Computed values

Ti2CaBaO6 [I-42m, no. 121] by r2SCANh => calculated minimum direct energy gap 3.227 eV
In5Y3N8 [Cmm2, no. 35], -1.2% biaxial strain in the (001) plane by rVV10 => calculated minimum direct energy gap 1.308 eV
Li2CdSiS4 [I-4] by HSE06@PBE => calculated minimum direct energy gap 4.258 eV [lab value: Li2CdSiS4 (orthorhombic, Pmn21): band gap = 3.76 eV]
baddeleyite (ZrO2) by PBEsol => calculated minimum direct energy gap 3.631 eV [lab value: smallest direct gap = 5.3 eV (monoclinic, electron energy loss spectroscopy)]
AlGa5N6 [R3, no. 146], +1% uniaxial strain along [0001], other dimensions held by HSE06@PBE => calculated minimum direct energy gap 3.442 eV
Ga6AlN7 [C2/m], +1% biaxial strain in the (100) plane by HSE06@PBE => calculated minimum direct energy gap 1.938 eV
HfSrO3 [Pm-3m, no. 221], on the lattice of SrTiO3 by r2SCAN0 => calculated minimum direct energy gap 6.901 eV [lab value: HfSrO3 (Pnma): band gap = 6.1 eV (film, spectroscopic ellipsometry)]
Ge2PBr, sheet, -2.4% biaxial strain in its plane by HSE06 => calculated minimum direct energy gap 1.927 eV
Ag5Cl3I2 [Immm, no. 71] by HSE06@PBE => calculated minimum direct energy gap 1.916 eV
AlSc2Y3N6 [Cm, no. 8] by LDA (remark: doubtful: the gap is so narrow that the bands may be crossed or inverted) => calculated minimum direct energy gap 0.659 eV
AlInCs2H6 [Fm-3m, no. 225] by HSE03 => calculated minimum direct energy gap 1.641 eV
Zn2MgTe3 [P3m1, no. 156], +1.6% biaxial strain in the (11-20) plane, other dimensions held by LDA => calculated minimum direct energy gap 1.006 eV
WS2, atomically thin sheet, +3.2% uniaxial strain in its plane, at right angles to a shortest lattice vector by HSE06@PBE => calculated minimum direct energy gap 2.131 eV
WSTe, atomically thin sheet, -0.5% biaxial strain in its plane by r2SCAN => calculated minimum direct energy gap 1.701 eV
AlTlSSe [R3m, no. 160], +2.25% biaxial strain in the (0001) plane, other dimensions held by optB88-vdW (remark: doubtful: the gap is so narrow that the bands may be crossed or inverted) => calculated minimum direct energy gap 1.317 eV
Zn4SSe2Te [Pmm2, no. 25] by HSE03 => calculated minimum direct energy gap 1.976 eV
ZrHfO4 [P-4m2, no. 115], +1.2% shear strain between [001] and [110] by GW (G0W0@PBE) => calculated minimum direct energy gap 6.018 eV
MgSn5O6 [Cm], +1.6% uniaxial strain along [010] by HSE06+D3(BJ) => calculated minimum direct energy gap 2.425 eV
Li2NbAsO6 [R3], +3% uniaxial strain along [0001], other dimensions held by HSE06@PBE => calculated minimum direct energy gap 4.787 eV
T2-Al2MgC2 [P-3m1, no. 164], -1.2% biaxial strain in the (0001) plane by PBE => calculated minimum direct energy gap 2.954 eV
AsF5 [I4/m, no. 87], at 1 GPa by HSE06@PBE => calculated minimum direct energy gap 6.189 eV
SnBaK2O4 [C2/m, no. 12], +3.6% biaxial strain in the (100) plane by LDA => calculated minimum direct energy gap 1.465 eV
TiZrBa2O6 [P4/mmm, no. 123] by PBE => calculated minimum direct energy gap 2.021 eV
Cs2O [R-3m] by PBE0@PBE => calculated minimum direct energy gap 3.039 eV [lab value: smallest direct gap = 2.2 eV (powder, 4.2 K, optical absorption)]